According to DFT (PBEsol), Pb2RuHfO6 in I4/m has a crystallographic density D_x of 10.20 g/cm3, a mean nearest-neighbour (NN) spacing of 2.117 Å, a lattice parameter a of 5.644 Å, a unit-cell edge length c of 8.071 Å and an average nearest-neighbor distance at the 6-coordinate Hf site of 2.059 Å. According to LDA (VWN), Pb₄SSe₂Te in C2/m (remark: doubtful) has an average electron effective mass of 0.11 m0. At the DFT (r2SCAN) level, ordered Cd₀.₅Zn₀.₅O in P3m1 ((0001) biaxial strain, ε = +4.5%) shows an energy difference ΔE with respect to the unstrained lattice of 21.44 meV atom⁻¹ and a direction-averaged in-plane stress σ_ip (positive for tension) of 5.035 GPa. At the optB88-vdW level, Cd2Bi2S4IBr in Cm (+3.6% biaxial strain in the (001) plane, other dimensions held) shows an average electron effective mass of 0.35 m0. At the DFT (PBEsol) level, V4FeS8 in F-43m shows an electronic density of states near the Fermi level (within about 0.4 eV) of 0.907 states/eV per atom, a spin polarisation in the vicinity of the Fermi level of -28.09 % and a largest single-site spin moment (m_max) of 3.066 Bohr magnetons. According to DFT (PBEsol), a sheet of GaTe (in-plane ε_xx = ε_yy = +2%) has an electron affinity of 3.9 eV. At the SCAN level, In₅AlN₆ in P31m shows a cell volume per atom of 15 A^3/atom. Experimentally, SiC (3-layer polytype, F-43m) at ambient pressure has a highest zone-centre phonon of 795 cm⁻¹ (Raman). At the DFT (PBEsol) level, 4H-SiC (at p = 12 GPa) (remark: without LO-TO splitting) shows a highest optical phonon frequency at Γ of 955 cm-1. At the MACE-MPA-0 (machine-learned potential) level, TiSi₃C₄ in P3m1 shows an elastic constant C44 of 81.43 GPa, a VRH Poisson's ratio of 0.272, a longitudinal sound velocity v_l (polycrystalline) of 9.941 km s⁻¹, a transverse acoustic velocity v_T in polycrystalline form of 5.564 km s⁻¹ and a Debye temperature (elastic) of 822.1 K. According to GFN1-xTB (tight binding), Al4P2AsSb in Cm (on the lattice of Ga4P2AsSb) has a bulk modulus B_0 of 43 GPa. At the DFT (PBEsol) level, SrMnSb₂ in I-4m2 (at p = 8 GPa) shows a magnetic moment per atom of 0.0 Bohr magnetons per atom. At the DFT (PBEsol) level, HfSn₂SiO₈ in Cmm2 (uniaxial [010] strain of -2.25%, laterally clamped) shows a mean nearest-neighbour (NN) spacing of 1.897 Å, a shortest Si–X distance (X in the first shell) of 1.795 Å and a maximum first-shell bond length around silicon of 1.823 Å.